DFT results

crystal & space group & functional & remark & result & expt. \\
\hline
O12 Sc6 W1 & R-3, No. 148 & r2SCAN meta-GGA & - & a-axis lattice thermal conductivity at room temperature (r2SCAN, phonon BTE) 5.41 W/mK; κ$_{ph}$(300 K) parallel to b from the Peierls–Boltzmann equation at the r²SCAN level 5.41 W/mK; c-axis κ$_{lat}$ at room temperature from first-principles Boltzmann transport (r²SCAN) 7.08 W/mK; phonon mean free path at 50% cumulative lattice thermal conductivity at room temperature (BTE, r2SCAN) 53.1 nm; average LTC at room temperature excluding isotope scattering, from r2SCAN Boltzmann transport calculations 5.97 W/mK; four-phonon scattering fraction for heat-carrying modes at room temperature from the Boltzmann transport equation with r2SCAN 8.0 % & - \\
ilmenite-type CdSnO$_{3}$ & - & r2SCAN meta-GGA & - & a-axis lattice thermal conductivity at room temperature (r2SCAN, phonon BTE) 9.16 W/mK; κ$_{ph}$(300 K) parallel to b from the Peierls–Boltzmann equation at the r²SCAN level 9.16 W/mK; c-axis κ$_{lat}$ at room temperature from first-principles Boltzmann transport (r²SCAN) 6.22 W/mK; phonon mean free path at 50% cumulative lattice thermal conductivity at room temperature (BTE, r2SCAN) 76.3 nm; average LTC at room temperature excluding isotope scattering, from r2SCAN Boltzmann transport calculations 8.30 W/mK; 4ph share of heat-carrying phonon scattering at room temperature in r2SCAN 9.9 % & - \\
Al1 Mg1 O4 Sc1 & R3m, No. 160 & r2SCAN meta-GGA & - & a-axis lattice thermal conductivity at room temperature (r2SCAN, phonon BTE) 26.08 W/mK; κ$_{ph}$(300 K) parallel to b from the Peierls–Boltzmann equation at the r²SCAN level 26.08 W/mK; c-axis κ$_{lat}$ at room temperature from first-principles Boltzmann transport (r²SCAN) 17.70 W/mK; phonon mean free path at 50% cumulative lattice thermal conductivity at room temperature (BTE, r2SCAN) 79.1 nm; average LTC at room temperature excluding isotope scattering, from r2SCAN Boltzmann transport calculations 23.43 W/mK; four-phonon scattering fraction for heat-carrying modes at room temperature from the Boltzmann transport equation with r2SCAN 6.1 % & Al1 Mg1 O4 Sc1 (R-3m): thermal conductivity = 4.2 W/(m K) (295 K, laser flash) \\
Ag1 Li3 S2 & Ibam, No. 72 & r2SCAN+rVV10 & - & a-axis lattice thermal conductivity at room temperature (r2SCAN, phonon BTE) 2.60 W/mK; κ$_{ph}$(300 K) parallel to b from the Peierls–Boltzmann equation at the r²SCAN level 2.17 W/mK; c-axis κ$_{lat}$ at room temperature from first-principles Boltzmann transport (r²SCAN) 3.51 W/mK; phonon mean free path at 50% cumulative lattice thermal conductivity at room temperature (BTE, r2SCAN) 21.0 nm; average LTC at room temperature excluding isotope scattering, from r2SCAN Boltzmann transport calculations 2.80 W/mK; four-phonon scattering fraction for heat-carrying modes at room temperature from the Boltzmann transport equation with r2SCAN 19.3 % & - \\
Li2 S2 Se1 Sn1 & Cmc2$_{1}$, No. 36 & r2SCAN+rVV10 & - & a-axis lattice thermal conductivity at room temperature (r2SCAN, phonon BTE) 4.78 W/mK; κ$_{ph}$(300 K) parallel to b from the Peierls–Boltzmann equation at the r²SCAN level 5.01 W/mK; c-axis κ$_{lat}$ at room temperature from first-principles Boltzmann transport (r²SCAN) 6.89 W/mK; phonon mean free path at 50% cumulative lattice thermal conductivity at room temperature (BTE, r2SCAN) 81.7 nm; average LTC at room temperature excluding isotope scattering, from r2SCAN Boltzmann transport calculations 5.69 W/mK; four-phonon scattering fraction for heat-carrying modes at room temperature from the Boltzmann transport equation with r2SCAN 13.0 % & - \\
Al4 Cd1 O7 & C2/c, No. 15 & r2SCAN meta-GGA & - & a-axis lattice thermal conductivity at room temperature (r2SCAN, phonon BTE) 7.53 W/mK; κ$_{ph}$(300 K) parallel to b from the Peierls–Boltzmann equation at the r²SCAN level 7.28 W/mK; c-axis κ$_{lat}$ at room temperature from first-principles Boltzmann transport (r²SCAN) 9.68 W/mK; phonon mean free path at 50% cumulative lattice thermal conductivity at room temperature (BTE, r2SCAN) 49.2 nm; average LTC at room temperature excluding isotope scattering, from r2SCAN Boltzmann transport calculations 8.38 W/mK; four-phonon scattering fraction for heat-carrying modes at room temperature from the Boltzmann transport equation with r2SCAN 5.3 % & - \\
Al1 O6 Te1 Y1 & P-31c, No. 163 & r2SCAN meta-GGA & - & a-axis lattice thermal conductivity at room temperature (r2SCAN, phonon BTE) 12.59 W/mK; κ$_{ph}$(300 K) parallel to b from the Peierls–Boltzmann equation at the r²SCAN level 12.59 W/mK; c-axis κ$_{lat}$ at room temperature from first-principles Boltzmann transport (r²SCAN) 9.87 W/mK; phonon mean free path at 50% cumulative lattice thermal conductivity at room temperature (BTE, r2SCAN) 46.4 nm; average LTC at room temperature excluding isotope scattering, from r2SCAN Boltzmann transport calculations 11.79 W/mK; four-phonon scattering fraction for heat-carrying modes at room temperature from the Boltzmann transport equation with r2SCAN 2.5 % & - \\
As2 Ba2 O1 Sr2 & I4/mmm, No. 139 & r2SCAN+rVV10 & - & a-axis lattice thermal conductivity at room temperature (r2SCAN, phonon BTE) 1.96 W/mK; κ$_{ph}$(300 K) parallel to b from the Peierls–Boltzmann equation at the r²SCAN level 1.96 W/mK; c-axis κ$_{lat}$ at room temperature from first-principles Boltzmann transport (r²SCAN) 1.39 W/mK; phonon mean free path at 50% cumulative lattice thermal conductivity at room temperature (BTE, r2SCAN) 28.5 nm; average LTC at room temperature excluding isotope scattering, from r2SCAN Boltzmann transport calculations 1.77 W/mK; four-phonon scattering fraction for heat-carrying modes at room temperature from the Boltzmann transport equation with r2SCAN 14.1 % & - \\
Li1 Sb1 Sr1 & Pnma, No. 62 & r2SCAN meta-GGA & - & a-axis lattice thermal conductivity at room temperature (r2SCAN, phonon BTE) 2.79 W/mK; κ$_{ph}$(300 K) parallel to b from the Peierls–Boltzmann equation at the r²SCAN level 3.92 W/mK; c-axis κ$_{lat}$ at room temperature from first-principles Boltzmann transport (r²SCAN) 2.37 W/mK; phonon mean free path at 50% cumulative lattice thermal conductivity at room temperature (BTE, r2SCAN) 23.8 nm; average LTC at room temperature excluding isotope scattering, from r2SCAN Boltzmann transport calculations 3.06 W/mK; four-phonon scattering fraction for heat-carrying modes at room temperature from the Boltzmann transport equation with r2SCAN 21.0 % & - \\
Cu1 Ga1 Te4 Zn2 & I-42m, No. 121 & r2SCAN+rVV10 & - & a-axis lattice thermal conductivity at room temperature (r2SCAN, phonon BTE) 13.11 W/mK; κ$_{ph}$(300 K) parallel to b from the Peierls–Boltzmann equation at the r²SCAN level 13.11 W/mK; c-axis κ$_{lat}$ at room temperature from first-principles Boltzmann transport (r²SCAN) 13.01 W/mK; phonon mean free path at 50% cumulative lattice thermal conductivity at room temperature (BTE, r2SCAN) 186.7 nm; average LTC at room temperature excluding isotope scattering, from r2SCAN Boltzmann transport calculations 13.42 W/mK; four-phonon scattering fraction for heat-carrying modes at room temperature from the Boltzmann transport equation with r2SCAN 16.5 % & - \\
Ba1 Ga2 Mg2 N4 & Cm, No. 8 & r2SCAN meta-GGA & - & a-axis lattice thermal conductivity at room temperature (r2SCAN, phonon BTE) 7.56 W/mK; κ$_{ph}$(300 K) parallel to b from the Peierls–Boltzmann equation at the r²SCAN level 11.11 W/mK; c-axis κ$_{lat}$ at room temperature from first-principles Boltzmann transport (r²SCAN) 6.63 W/mK; phonon mean free path at 50% cumulative lattice thermal conductivity at room temperature (BTE, r2SCAN) 82.2 nm; average LTC at room temperature excluding isotope scattering, from r2SCAN Boltzmann transport calculations 8.32 W/mK; four-phonon scattering fraction for heat-carrying modes at room temperature from the Boltzmann transport equation with r2SCAN 5.2 % & - \\
ordered InSb$_{0.5}$As$_{0.5}$ & P-4m2, No. 115 & r2SCAN+rVV10 & without scattering by electrons & a-axis lattice thermal conductivity at room temperature (r2SCAN, phonon BTE) 12.84 W/mK; κ$_{ph}$(300 K) parallel to b from the Peierls–Boltzmann equation at the r²SCAN level 12.84 W/mK; c-axis κ$_{lat}$ at room temperature from first-principles Boltzmann transport (r²SCAN) 11.48 W/mK; average LTC at room temperature excluding isotope scattering, from r2SCAN Boltzmann transport calculations 12.42 W/mK; κ$_{L}$ along the highest-κ direction at room temperature (r2SCAN, BTE) 12.84 W/mK & - \\